Q: What does GGA-PBE give for InGaPAs (P3m1) (+3.6% shear strain between [1-100] and [11-20])?
A: The energy relative to the unstrained structure is 3.109 meV atom⁻¹ and the shear component of the stress tensor is 1.132 GPa.

Task: estimate the r²SCAN result for Sn3N4 (P31c).
Answer: single-crystal elastic constant C33 200.1 GPa and single-crystal elastic constant C44 46.17 GPa

Q: What does WC give for ordered Hf$_{0.25}$Ti$_{0.75}$N (No. 12) (+2.4% biaxial strain in the (100) plane)?
A: The average DOS within approximately ±0.4 eV of the Fermi level is 0.406 states/eV per atom.

Q: What does GGA-PBE give for Hf$_{2}$SeSH$_{4}$ (No. 123) (remark: doubtful: the gap is so narrow that the bands may be crossed or inverted)?
A: The theoretical VBM–CBM gap is 0.09 eV.

Q: What does GGA-PBE give for CoAl$_{3}$ (No. 221) (+3% uniaxial strain along [111], other dimensions held)?
A: The average DOS within approximately ±0.2 eV of the Fermi level is 0.393 states/eV per atom, the average v$_{F}$ is 5.340 10⁵ m/s, the energy relative to the unstrained structure is 7.524 meV atom⁻¹ and the longitudinal stress in uniaxial tension (+) or compression (−) is 5.372 GPa.

Q: What does GGA-PBEsol give for MgCd2Zn3O6 (Cm) (-3% uniaxial strain along [001])?
A: The volume is 13.1 Å³/atom.

Q: What does GGA-PBE give for DyMn6GaGe5 (P-6m2)?
A: The volume is 14.6 Å³/atom.

Q: What does PET-OMAD-S (machine-learned potential) give for ordered Ge$_{0.75}$Si$_{0.25}$ (No. 115)?
A: The Hill-averaged shear modulus G$_{H}$ is 42.98 GPa, the Hill Young's modulus E$_{H}$ is 107.0 GPa, the single-crystal elastic constant C11 is 134.2 GPa, the single-crystal elastic constant C12 is 27.26 GPa, the single-crystal elastic constant C13 is 49.25 GPa and the single-crystal elastic constant C33 is 110.4 GPa.

Task: estimate the revPBE+D3(BJ) result for Mg2ZnO3 (P-3m1) (+1% uniaxial strain along [0001]).
Answer: CBM effective mass 0.31 m0

Q: What does PET-OMat-S+D3(BJ) (machine-learned potential) give for lanthanum arsenate (No. 141) (at 12 GPa)?
A: The min. optical phonon freq. at Γ (imag. as negative) is -81.24 cm^-1.

Task: estimate the r²SCAN result for zirconium nitride (No. 194) (+1% uniaxial strain along [0001]).
Answer: average DOS within approximately ±0.2 eV of the Fermi level 0.276 states/eV per atom, energy relative to the unstrained structure 1.964 meV atom⁻¹ and longitudinal stress in uniaxial tension (+) or compression (−) 5.048 GPa

Q: What does LDA give for SnC2O6 (C222) (remark: doubtful: it includes the strain energy of another functional's geometry)?
A: The E$_{form}$ is -1.16 eV/atom.

Task: estimate the PET-OMAD-S (machine-learned potential) result for SrHfPt$_{2}$Ga$_{2}$ (No. 44) (at 0.5 GPa).
Answer: volume 19.7 Å³/atom

Q: What does GGA-PBEsol give for BaAlBO3F2 (P-62c) (-0.5% biaxial strain in the (0001) plane)?
A: The ε$_{⊥}$ (normal to the (0001) plane) is 0.434 %.

Q: What does AM05 give for cubic Ba$_{2}$BiTaO$_{6}$ (+3% uniaxial strain along [111])?
A: The volume is 16.0 Å³/atom.

Task: estimate the GFN1-xTB (tight binding) result for W4S5Se3 (Pm).
Answer: volume 17.6 Å³/atom

Task: estimate the GW (G₀W₀@PBE) result for yttrium oxytelluride (No. 139) (+2% biaxial strain in the (001) plane, other dimensions held).
Answer: theoretical smallest valence-to-conduction band gap at the same k-point 3.224 eV

Q: What does HSE give for AlGaO$_{3}$ (No. 148)?
A: The theoretical smallest valence-to-conduction band gap at the same k-point is 5.659 eV.
In the lab, AlGaO3 (alloy, R-3c) shows a band gap of 6.45 eV (film, XPS energy-loss onset).

Q: What does HSE06@PBE give for ordered Sb$_{2}$S$_{0.5}$Te$_{2.5}$ (No. 6)?
A: The theoretical smallest valence-to-conduction band gap at the same k-point is 0.463 eV.

Q: What does PET-MAD-S 1.6 (machine-learned potential) give for GeSi$_{2}$O$_{6}$ (No. 5) (+2% biaxial strain in the (001) plane)?
A: The energy relative to the unstrained structure is 2.619 meV atom⁻¹ and the average in-plane stress (σ$_{xx}$ + σ$_{yy}$)/2 (tensile > 0) is 1.593 GPa.

Task: estimate the PET-OMat-S+D3(BJ) (machine-learned potential) result for ordered In$_{0.75}$Ga$_{0.25}$Se$_{0.75}$S$_{0.25}$ (No. 156) (-4.5% biaxial strain in the (0001) plane, other dimensions held).
Answer: min. optical phonon freq. at Γ (imag. as negative) 21.27 cm^-1

Task: estimate the r²SCAN result for La4Y2O9 (C2/m) (at 5 GPa).
Answer: directionally averaged hole effective mass (harmonic mean) 1.641 m0

Q: What does GGA-PBEsol give for HfO2 (Pca21) (-1% uniaxial strain along [100])?
A: The volume is 10.8 Å³/atom.
In experiments on unstrained HfO2 (P21/c), the volume is 11.53 Å³/atom (diffraction).

Task: estimate the r2SCAN+rVV10 result for ordered W$_{0.25}$Mo$_{0.75}$O$_{3}$ (No. 6) (+1.5% biaxial strain in the (001) plane, other dimensions held).
Answer: CBM effective mass 1.14 m0